First-principles data

Formula  Space group  System  Functional  Computed minimum direct energy gap [eV]  expt.
Cd₄As₂I₃  Pa-3, #205  -  revPBE  1.14  -
orthorhombic perovskite strontium hafnate  Pnma, #62  on the r2SCAN structure  r2SCANh  5.66  SrHfO3 (Pnma): band gap = 6.1 eV (film, spectroscopic ellipsometry)
Cs2NaBiCl6  Fm-3m  on the r2SCAN+rVV10 structure  QSGW with the vertex  6.60  -
antifluorite magnesium germanide  -  -  r2SCANh  2.08  smallest direct gap = 1.64 eV (antifluorite, E0 transition at k = 0, tentative assignment, electroreflectance)
manganese germanium diphosphide (MnGeP₂)  I-42d, #122  -  BEEF-vdW  0.97  -
CsTa3O6(SeO3)2  P-3m1  on the r2SCAN structure  G₀W₀@HSE06  5.13  -
thorium oxyselenide (ThOSe)  P4/nmm, #129  on the r2SCAN structure  r2SCAN0  2.59  band gap = 1.65 eV (single crystal, single-crystal optical absorption)
Cs2KMnF6  Fm-3m  -  r2SCANh  2.68  -
Ce₃Ga₃Ge₂O₁₀S₃  P-62c, #190  on the r2SCAN structure  LC-ωPBE  8.93  -
BaZnF4  Cmc21  -  HSEsol  7.14  -
hexagonal InGaO₃  P6₃/mmc, #194  on the r2SCAN structure  HISS  4.60  InGaO3 (β-Ga2O3 type, C2/m): band gap = 3.3 eV (approximate)
β-lithium gallate  -  -  SCAN  3.87  band gap = 5.6 eV (orthorhombic)
sodium chlorate (NaClO₃)  P2₁3, #198  -  LAK  6.36  -
antifluorite sodium sulfide  Fm-3m, #225  -  BLYP  2.46  -
beta-AgI  P63mc  on the r2SCAN+rVV10 structure  B3LYP  2.78  band gap = 2.8 eV (wurtzite, 300 K)
BaLa₂ZnO₅  I4/mcm, #140  -  PBE0  5.68  -